Simulation summary

BaFe9Sn4 (space group I4/mcm) by DFT (PBE) → volume 17 Å³ per atom
Zr2WGe6 (space group C222) by PET-OMat-S (machine-learned potential) → volume 17 Å³ per atom
Zn2NCl (space group P3m1), -1% biaxial strain in the (0001) plane by PET-MAD-S 1.6+D3(BJ) (machine-learned potential) → volume 16 Å³ per atom
cubic perovskite sodium magnesium fluoride by DFT (PBEsol) → volume 12 Å³ per atom [experimental value: NaMgF3 (Pnma): volume = 11.16 Å³/atom (100 K, diffraction)]
Bi2Te3 (bismuth telluride) (space group #166), +2.4% isotropic strain within the (0001) plane by MACE-MPA-0+D3(BJ) (machine-learned potential) → volume 34 Å³ per atom [experimental value: unstrained Bi2Te3 (R-3m): volume = 33.95 Å³/atom (diffraction)]
1T-rhodium ditelluride, +1.2% isotropic strain within the (0001) plane by r²SCAN+rVV10 → volume 24 Å³ per atom [experimental value: unstrained RhTe2 (Pa-3): volume = 22.27 Å³/atom (diffraction)]
rocksalt gallium nitride (space group #225), at 10 GPa by PET-OMat-S (machine-learned potential) → volume 9 Å³ per atom [experimental value: GaN (P63mc) at ambient pressure: volume = 11.52 Å³/atom (diffraction)]
InAlPAs (space group Pmm2), at 1.5 GPa by WC → volume 24 Å³ per atom
As2In3P (space group #156) by DFT (PBEsol) → volume 27 Å³ per atom
HfSi2Ta (space group #166) by MACE-MPA-0 (machine-learned potential) → volume 18 Å³ per atom
PS3Y4 (space group #221) by DFT (PBE) → volume 22 Å³ per atom
ordered ScIn0.5Al0.5O3 (space group #146), -2% isotropic strain within the (0001) plane by DFT (PBEsol) → volume 11 Å³ per atom
ordered Ga0.5Al0.5P (space group #156) by DFT (r2SCAN) → volume 20 Å³ per atom
NbO4V (space group #65), +1.6% isotropic strain within the (001) plane by PET-OMat-S (machine-learned potential) → volume 12 Å³ per atom
Ge2Si6VW3 (space group #8), +2% isotropic strain within the (100) plane by PET-OMat-S (machine-learned potential) → volume 14 Å³ per atom
O6Si2Ti (space group #5) by rigid-ion Morse (force field) → volume 14 Å³ per atom
Ge2Pt6Si (space group #189) by DFT (PBE) → volume 16 Å³ per atom
ordered Mg0.5Zn0.5O (space group #156) by PBE+D3(BJ) → volume 12 Å³ per atom
ordered W0.75Mo0.25O3 (space group #107), uniaxial [110] strain of -1.6% by PET-OMAD-S (machine-learned potential) → volume 14 Å³ per atom
O6PbSrZr2 (space group #25) by DFT (PBE) → volume 15 Å³ per atom
Mo3ReS8 (space group #25), +1.6% isotropic strain within the (010) plane by GFN1-xTB (tight binding) (remark: doubtful: it relaxed to a cell whose proportions differ from the given one's by over 8%) → volume 18 Å³ per atom
C4Mo3Ta (space group #65) by DFT (PBE) → volume 11 Å³ per atom
As2CaCd2 (space group #164), -1.5% isotropic strain within the (0001) plane by MACE-MPA-0 (machine-learned potential) → volume 24 Å³ per atom [experimental value: unstrained As2CaCd2 (P-3m1): volume = 23.99 Å³/atom (diffraction)]
ordered In0.25Ga0.75N (space group #156), uniaxial [0001] strain of -1.6% by GFN1-xTB (tight binding) → volume 14 Å³ per atom
Co5NiTi4 (space group #123) by DFT (PBE) → volume 13 Å³ per atom
Mn4PtHg (space group Pmc21) by DFT (PBE) → volume 15 Å³ per atom
Ba3SeTe2 (space group #156), ordered P3m1 structure with 12% unlike-atom pairs by PET-OMat-S (machine-learned potential) → volume 42 Å³ per atom
In2N5Sc2Y (space group #71), +1.6% isotropic strain within the (001) plane by DFT (PBE) → volume 13 Å³ per atom
CoHf2PtSi4 (space group #6), +3% isotropic strain within the (001) plane by DFT-LDA → volume 15 Å³ per atom
Cd2HgS3 (space group #156) by DFT (PBE) → volume 26 Å³ per atom
CWZr (space group #156) by DFT (PBE) → volume 14 Å³ per atom
Sr2TiVO6 (space group P4/mmm) by PET-OMat-S (machine-learned potential) → volume 12 Å³ per atom